Computed values

We ran r2SCAN-L on Hf2TiTe6 (P-3m1, No. 164) and found that its density of states within about 0.2 eV of the Fermi level is 0.305 states/eV per atom.

When ordered PbGe3.5Si1.5 (P3m1, No. 156) is calculated with optB88-vdW, the formation energy is 0.19 eV per atom.

We ran r²SCAN on Ga5AlN6 (Cmmm) and found that its volume is 9.2 Å³ per atom.

We ran PET-OMAD-S+D3(BJ) (machine-learned potential) on ordered BeS0.5Se0.5 (I-42d, No. 122) (+0.8% uniaxial strain along [100]) and found that its mean lattice thermal conductivity at 300 K is 65.11 W/(m K), its lattice thermal conductivity across the c axis at 300 K is 64.88 W/(m K), its lattice thermal conductivity along the c axis at 300 K is 65.56 W/(m K) and its mean lattice thermal conductivity at 300 K with a single isotope of each element is 85.30 W/(m K).

When 15R-carborundum (-0.8% uniaxial strain along [11-20]) is calculated with r²SCAN, the lowest optical phonon at the zone centre (negative if imaginary) is 169.8 cm⁻¹.

We ran HSE on Li2HfP2 (P-3m1, No. 164) and found that its formation energy is -1.05 eV per atom.

We ran r²SCAN on BeZnS2 (Pmc2_1, No. 26) and found that its lowest optical phonon at the zone centre (negative if imaginary) is 83.17 cm⁻¹.

When NaGeSb (P6_3mc, No. 186) (+2% biaxial strain in the (0001) plane, other dimensions held) is calculated with r²SCAN, the energy relative to the unstrained cell is 6.227 meV/atom and the mean in-plane stress, positive in tension is 1.698 GPa.

We ran HSE on LaIn2AuO6 (P-1, No. 2) and found that its bulk modulus is 130 GPa.

We ran GGA-PBEsol on HgCdSTe (R3m) (remark: doubtful) and found that its lattice thermal conductivity along the c axis at 300 K is 1.219 W/(m K).

We ran PBEsol+DMFT on MnFeAl2 (P4/mmm, No. 123) and found that its largest lasting moment of a d shell in the paramagnet is 2.268 μB and its largest instantaneous moment of a d shell is 2.749 μB.

When Ti2TaMo3 (P4mm, No. 99) is calculated with EAM (force field), the lowest optical phonon at the zone centre (negative if imaginary) is 94.64 cm⁻¹.

We ran GGA-PBEsol on Pd3Si2 (R-3m, No. 166) (+1.2% biaxial strain in the (0001) plane) and found that its volume is 14.3 Å³ per atom.

When zinc-blende AlAs (F-43m) (+1% biaxial strain in the (111) plane) is calculated with PBEsol+D4, the energy relative to the unstrained cell is 2.236 meV/atom and the mean in-plane stress, positive in tension is 1.575 GPa.

In experiments on Sc6WO12 (R-3), a = 9.321, c = 8.82 Å (diffraction). When Sc6WO12 (R-3, No. 148) is calculated with r²SCAN, the density is 4.982 g/cm³, the mean distance to the nearest neighbour is 1.993 Å, the lattice constant a is 9.241 Å, the lattice constant c is 8.728 Å and the mean distance from the Sc site to its 6 nearest neighbours is 2.128 Å.

We ran GGA-PBEsol on Rb4HCl3 (Cmmm, No. 65) (at 2 GPa) and found that its volume is 30.0 Å³ per atom.

We ran HSE on In2ZnGeN4 (I-4) and found that its formation energy is -0.05 eV per atom.

We ran HSE on CsRb2MgBr5 (Immm, No. 71) and found that its computed smallest direct gap is 5.005 eV.

When Cs2MgH4 (I4/mmm, No. 139) is calculated with AFQMC, the cohesive energy is 2.128 eV/atom.

We ran optB86b-vdW on Ti2GaN (R-3m, No. 166) (at 5 GPa) and found that its volume is 12.5 Å³ per atom.

When HRhS2 (Pmn2_1, No. 31) (+1% biaxial strain in the (010) plane) is calculated with rVV10, the volume is 16.4 Å³ per atom.

We ran r²SCAN on LuTi2Co3 (P4/mmm) and found that its magnetic moment is 0.36 μB per atom.

When VGe3S8 (Immm, No. 71) is calculated with GGA-PBEsol (remark: not the ground state; doubtful), the formation energy is -0.28 eV per atom.

When ordered HgS0.5Se0.5 (Pmn2_1, No. 31) (on the lattice of Cd2SSe) is calculated with mTASK (remark: doubtful: the gap is so narrow that the bands may be crossed or inverted), the computed smallest direct gap is 0.061 eV.